First-principles data

At the hybrid DFT (HSE06) level, Ba2Ag2Cu2SeS3 [Cm, No. 8] shows an energy of formation of -1.05 eV per atom. At the hybrid DFT (HSE06) level, a platinum dopant on a rhodium site (PtRh) in Nb6FeRh [Pm-3, No. 200] (1 in 4) (remark: doubtful: the average over energy may be far from the value at the Fermi level itself, and can even change the other way) shows a density of states within about 0.4 eV of the Fermi level of 0.483 states/eV per atom. At the DFT (LDA) level, a neutral vacant antimony site (VSb) in Au2Ga2Sb [P63/mmc, No. 194] (30-atom cell) shows a density of states within about 0.4 eV of the Fermi level of 0.359 states/eV per atom. At the DFT (r2SCAN) level, MnFe5Pd3Ni3 [Cm, No. 8] shows a density of states within about 0.4 eV of the Fermi level of 0.628 states/eV per atom, a spin polarisation near the Fermi level of -58.89 % and a largest spin moment on one atom of 3.898 μB. At the DFT-PBEsol level, the (110) surface of LaYNi2Ge4 [Amm2] (4.4 Å film) shows a surface energy of 1.39 J/m². According to rev-vdW-DF2, a (010)-oriented Ge5S2Se2Te surface [Cm, No. 8] (3.9 Å film) has an ionization potential of 4.92 eV. At the vdW-DF-cx level, LaRuIrGa2 [I-4m2, No. 119] shows a density of states within about 0.2 eV of the Fermi level of 0.432 states/eV per atom. According to DFT-PBEsol, PtIn6 [P4/mmm, No. 123] has a density of states within about 0.4 eV of the Fermi level of 0.467 states/eV per atom. According to hybrid DFT (HSE06), In8GaSi [P1, No. 1] (remark: doubtful: the cell and its end members may not have kept one structure) has an energy of mixing from In4Ga and In4Si in the P-1 structure of 11.81 meV/atom. At the DFT-PBEsol level, the (110) surface of Ba2Ta2O7 [C2/m] (18.6 Å film) shows an ionization potential of 6.15 eV. At the hybrid DFT (HSE06) level, Sr3IrO6 [C2/m] (remark: doubtful: two programs disagree under PBEsol) shows an energy of formation of -2.07 eV per atom. According to hybrid DFT (HSE06), a lead dopant on an indium site (PbIn) (12-fold site) in YbCoIn5 [P4/mmm, No. 123] (1 in 20) has a substitution energy of 0.15 eV. At the MACE-MPA-0 (machine-learned potential) level, Ti2Mo6Al [C2/m, No. 12] shows an energy of formation of -0.15 eV per atom. At the DFT-PBEsol level, a (110)-oriented ScSeS surface [P-1, No. 2] (11.5 Å film) shows an electron affinity of 4.57 eV. According to HISS, an isolated sheet of ZrTi2Se6 (remark: doubtful) has an electron affinity of 5.05 eV. According to hybrid DFT (HSE06), the (110) surface of TiW3 [Fm-3m] (4.4 Å film) has a theoretical band gap of 0.00 eV. According to MS1, a neutral arsenic interstitial (As_i) in AgNi2AsO6 [R3, No. 146] (40-atom cell) has a net spin moment of the cell of 13 μB and a largest spin moment on one atom of 1.705 μB. According to DFT-PBEsol, a (10-10)-oriented Ru2IrO6 surface [P-3m1, No. 164] (11.9 Å film) has a surface energy of 1.58 J/m². According to SevenNet-l3i5+D3(BJ) (machine-learned potential), a neutral vacant oxygen site (VO) (site 2 of 4) in willemite-type Zn2GeO4 (42-atom cell, from the pure elements) has a defect formation energy of 4.05 eV. At the DFT-PBEsol level, a neutral vacant chlorine site (VCl) in Cs2LiTlCl6 [Fm-3m, No. 225] (30-atom cell) (remark: doubtful: the moment doesn't fit the electron count, so bands are partly filled on this k-mesh) shows a net spin moment of the cell of 0.778 μB and a largest spin moment on one atom of 0.222 μB. At the hybrid DFT (HSE06) level, CdZn5SSe5 [Cm, No. 8] shows a theoretical widest gap near the Fermi level of 2.237 eV and a theoretical gap between filled and empty levels of 2.237 eV. According to hybrid DFT (HSE06), SrPd2As2P2 [Immm, No. 71] (remark: doubtful: the cell and its end members may not have kept one structure) has an energy of mixing from SrPd2P4 and SrPd2As4 in the I4/mmm structure of 27.25 meV/atom. According to DD-r²SCANH, a bromine dopant on a chlorine site (BrCl) in NbSe2ICl [P-1, No. 2] (1 in 6) has a theoretical widest gap near the Fermi level of 2.113 eV and a theoretical gap between filled and empty levels of 2.113 eV. At the DFT-PBEsol level, Ba4MgIn [P4/mmm, No. 123] shows an elastic constant C44 of 11.35 GPa, a Poisson's ratio (Hill average) of 0.226, a longitudinal speed of sound in a polycrystal of 2.541 km/s, a transverse speed of sound in a polycrystal of 1.512 km/s and an elastic Debye temperature of 139.9 K. When undoped Sr3V2O8 (R-3m) is measured, the optical gap is 3.75 eV (powder, diffuse reflectance edge). At the hybrid DFT (HSE06) level, a sulfur dopant on an oxygen site (S_O) (5-fold site) in Sr3V2O8 [R-3m, No. 166] (1 in 32) shows a theoretical widest gap near the Fermi level of 4.491 eV and a theoretical gap between filled and empty levels of 4.491 eV. According to DFT (r2SCAN), NbNiSn [F-43m, No. 216] has a volume of 17.8 Å³ per atom. At the DFT (r2SCAN) level, a gallium dopant on a silicon site (GaSi) (4-fold site) in Sr2MgAu4Si3 [P-4m2, No. 115] (1 in 12) shows a substitution energy of -0.28 eV. At the WC level, a (010)-oriented Ag2MnCr2S6 surface [C2/m, No. 12] (10.2 Å film) (remark: doubtful: it includes the strain energy of another functional's geometry) shows a surface energy of 0.72 J/m². According to PET-OMat-S (machine-learned potential), CuAlSeS [Cc, No. 9] has a volume of 20.3 Å³ per atom. At the DFT-PBEsol level, a (001)-oriented Fe2Ni5 surface [C2/c, No. 15] (12.7 Å film) shows a work function of 4.49 eV. At the SOGGA level, the (110) surface of BaCaZn [P4/mmm] (10.9 Å film) (remark: doubtful: it includes the strain energy of another functional's geometry) shows a surface energy of 0.51 J/m². At the r²SCAN+SOC level, Al4PAsSb2 [P3m1, No. 156] shows a hole mass (harmonic mean over directions) of 0.261 m_e.